Zn3Ag4 (Cmmm), v_Ag (q = 0) (15-fold site), 28-atom cell, Zn-rich by OFR2 (remark: doubtful: it includes the strain energy of another functional's geometry) -> defect formation energy 0.81 eV
PdHf6As2 (P31m), Y_Hf (4-fold site), 1 in 18 by r²SCAN -> cell length a 7.542 Å, c lattice constant 3.587 Å, average nearest-neighbor distance at the 4-coordinate dopant site 2.788 Å, relative change in volume per atom 1.383 %
In4Ga3N7 (Cm) by mBEEF -> theoretical widest band gap in the vicinity of the Fermi level 0.284 eV, theoretical gap between the highest occupied and lowest unoccupied levels 0.284 eV
CaAg3In (I4mm), (100) surface, 8.2 Å film by PBEsol (remark: doubtful) -> DOS near EF (about ±0.2 eV) 0.521 states/eV per atom
L12 TiPt3 (Pm-3m), Lu substituting for Ti, 1 in 8 by LDA (remark: doubtful: it includes the strain energy of another functional's geometry) -> ΔE_sub -1.02 eV
(001)-oriented TiZrN surface (C2/m), 9.9 Å film by r²SCAN -> vacuum work function 3.82 eV
(110)-oriented RhAgCs2F6 surface (Fm-3m), 6.2 Å film by HSE06 -> ionization potential (IP) 6.28 eV
(001)-oriented AgSr2 surface (C2/m), 15.0 Å film by rev-vdW-DF2 (remark: doubtful: it includes the strain energy of another functional's geometry) -> surface formation energy 0.53 J m⁻²
ZnAgPd2 (Fm-3m), Pt_Pd, 1 in 16 by MACE-MPA-0 (machine-learned potential) -> ΔE_sub 0.18 eV
Ga2GeSe (I-42d) by OFR2 (remark: doubtful: it includes the strain energy of another functional's geometry) -> E_f -0.31 eV per atom
(110)-oriented CuNi2 surface (C2/c), 10.7 Å film by r²SCAN (remark: doubtful) -> vacuum work function 4.52 eV
Al4N3P (P3m1), P_Al (q = 0) (site 4 of 4), 32-atom cell by PBEsol -> DOS near EF (about ±0.4 eV) 0.035 states/eV per atom
NbAu3Te4 (P-43m), Cd_Au, 1 in 12 by AM05 -> ΔE_sub 0.34 eV
(100)-oriented GaNa4I5 surface (C2/m), 6.6 Å film by MS1 -> ionization potential (IP) 5.13 eV
ZrFeSb (P63mc), (11-20) surface, 10.8 Å film by GAM -> DOS near EF (about ±0.2 eV) 1.012 states/eV per atom, degree of spin polarisation around EF -44.62 %, largest local spin magnetic moment μ_spin 2.797 Bohr magnetons
SnAl2Sr3O9 (P-3m1), O_i (q = 0), 45-atom cell, from the pure elements by r²SCAN -> defect formation energy 1.90 eV
PdRu3Zr2Si3 (Amm2) by PBEsol (remark: without LO-TO splitting) -> highest optical phonon frequency at Γ 407 cm⁻¹
GaInAs2 (R3), As_i (q = 0), 32-atom cell, from the pure elements by MS1 (remark: doubtful: it includes the strain energy of another functional's geometry) -> defect formation energy 2.13 eV
InAl3Rh2Ir2Fe4Hf4 (Fmm2) by HSE06 -> atomic volume 14.8 A^3/atom
BiAu, film, in (110) orientation,, about 10 Å thick, with Cu for the outermost Au by HSE06 (remark: doubtful) -> DOS near EF (about ±0.2 eV) 0.475 states/eV per atom
SnAg5Au6, film, in (010) orientation,, about 9 Å thick ({11-20} on the underlying hexagonal axes), with Cu for the outermost Ag by PBEsol -> ⟨dNN⟩ 2.661 Å, distance between the outermost atomic planes 6.837 Å, distance from a substituted site to the nearest host atom in the film 2.555 Å
SnCaN2 (I-42d) by rSCAN -> theoretical widest band gap in the vicinity of the Fermi level 1.700 eV, theoretical gap between the highest occupied and lowest unoccupied levels 1.700 eV; vs measured: SnCaN2 (R-3m): band gap = 2.3 eV (UV-vis diffuse reflectance)
PdHfSi (P2_1/m), v_Pd (q = 0) (next to 5 Hf, 3 Pd and 4 Si), 36-atom cell, from the pure elements by MACE-MPA-0 (machine-learned potential) -> defect formation energy 2.27 eV
Ba2Se3 (I4_1md) by rev-vdW-DF2 -> theoretical bandgap energy 0.73 eV